First-principles data

| formula | space group | system | functional | remark | result | expt. |
|---|---|---|---|---|---|---|
| IrCo<sub>3</sub> | P4/mmm, #123 | - | PBE | - | calculated energy band gap 0.00 eV | - |
| PtTaSe<sub>4</sub> | P2/m, #10 | at a pressure of 2 GPa | r²SCAN+rVV10 | - | volume 21.8 A^3/atom | - |
| magnesium oxide (MgO) | P4<sub>2</sub>/mnm, #136 | using the ZnO cell parameters | PBEsol | - | mean NN distance 1.952 Å; ⟨d⟩ from the Mg site to its 4 NNs 1.975 Å | - |
| SnTiBa<sub>2</sub>O<sub>6</sub> | P4/mmm, #123 | - | PW91 | - | calculated energy band gap 1.82 eV | - |
| L12 Ru<sub>3</sub>Nb | Pm-3m, #221 | at a pressure of 5 GPa | PBEsol | without LO-TO splitting | top zone-centre optical mode 220 cm-1 | - |
| FeCo<sub>3</sub> | Pm-3m, #221 | - | r²SCAN | - | formation energy per atom -0.04 eV per atom | - |
| NbTaSc<sub>2</sub>O<sub>8</sub> | I-4, #82 | (001) biaxial strain, ε = -1% | MACE-MPA-0+D3(BJ) (machine-learned potential) | - | E<sub>strain</sub> 3.142 meV atom⁻¹; mean biaxial stress (tension positive) -4.665 GPa | - |
| WC-type tungsten mononitride | - | - | PBE | - | volume 10.3 A^3/atom | volume 10.23 Å³/atom (diffraction) |
| GeSiO4 | C2 | - | PBE | - | shortest O–neighbor distance in the first coordination shell 1.624 Å; maximum first-shell bond length around oxygen 1.769 Å | - |
| Cr<sub>2</sub>SbTe<sub>2</sub> | P6<sub>3</sub>/mmc, #194 | - | LDA | - | volume 22.5 A^3/atom | - |
| LuY<sub>3</sub>La<sub>2</sub>O<sub>9</sub> | Cm, #8 | (100) biaxial strain, ε = -3% | r²SCAN | - | electron band mass 1.18 m₀ | - |
| sodium lanthanum titanate (NaLaTi<sub>2</sub>O<sub>6</sub>) | P4/mmm, #123 | under +3.6% shear between [100] and [001] | PBE | - | calculated energy band gap 1.92 eV | - |
| Si3CGe2 | P3m1 | - | r²SCAN+SOC | - | formation energy per atom 0.32 eV per atom | - |
| Sn<sub>9</sub>Si<sub>7</sub> | Cm, #8 | (001) biaxial strain, ε = +1.2% | r²SCAN | - | E<sub>strain</sub> 2.551 meV atom⁻¹; mean biaxial stress (tension positive) 1.191 GPa | - |
| AgW<sub>4</sub>Ta<sub>3</sub> | Pm, #6 | at a pressure of 5 GPa | PBE | - | unit-cell parameter a 2.743 Å; cell parameter along the b axis 4.619 Å; unit cell dimension c 10.56 Å; calculated density 17.27 g/cm³; mean NN distance 2.731 Å; shortest Ta–neighbor distance in the first coordination shell 2.743 Å | - |
| TaZrSe<sub>4</sub> | - | sheet | PBEsol | - | vacuum work function 5.00 eV | - |
| Ca<sub>6</sub>SrSi | P4/mmm, #123 | - | SevenNet-0 (machine-learned potential) | - | volume 36.5 A^3/atom | - |
| α-cristobalite SiO2 | P41212 | +1.2% uniaxial strain along [100] | PBEsol | - | unit cell dimension c 7.058 Å; calculated density 2.194 g/cm³; mean NN distance 1.619 Å; shortest Si–neighbor distance in the first coordination shell 1.619 Å; maximum first-shell bond length around silicon 1.620 Å; average strain perpendicular to the loading direction 0.169 % | unstrained SiO2 (cristobalite, P41212): density 2.26 g/cm³ (X-ray density, phase in fly ash sintered at 1200 C, X-ray diffraction); unstrained SiO2 (low-cristobalite, P41212): a = 4.97, c = 6.94 Å |
| scandium aluminate (ScAlO<sub>3</sub>) | R3m, #160 | - | PBEsol | - | low-frequency dielectric constant 14.9 | - |
| Bi<sub>4</sub>TeSe<sub>3</sub> | R-3m, #166 | - | LDA | - | volume 28.0 A^3/atom | - |
| AlIn<sub>2</sub>ScO<sub>6</sub> | R3, #146 | - | r²SCAN | - | electron band mass 0.33 m₀ | - |
| CuCoW<sub>8</sub>Si<sub>2</sub> | P422, #89 | - | SevenNet-0 (machine-learned potential) | - | Hill-averaged shear modulus G<sub>H</sub> 64.02 GPa; modulus of elasticity (Hill average) 179.2 GPa; elastic modulus C<sub>11</sub> 398.2 GPa; elastic modulus C<sub>12</sub> 305.4 GPa; elastic modulus C<sub>13</sub> 237.9 GPa; elastic modulus C<sub>33</sub> 344.6 GPa | - |
| NiMg<sub>2</sub>Sr<sub>2</sub>F<sub>10</sub> | C2/m, #12 | - | r²SCAN | - | largest on-site spin moment 1.760 μ_B | - |
| YMn6Sn6 | P6/mmm | -1.2% uniaxial strain along [0001] | PBE | - | average strain perpendicular to the loading direction 0.194 % | - |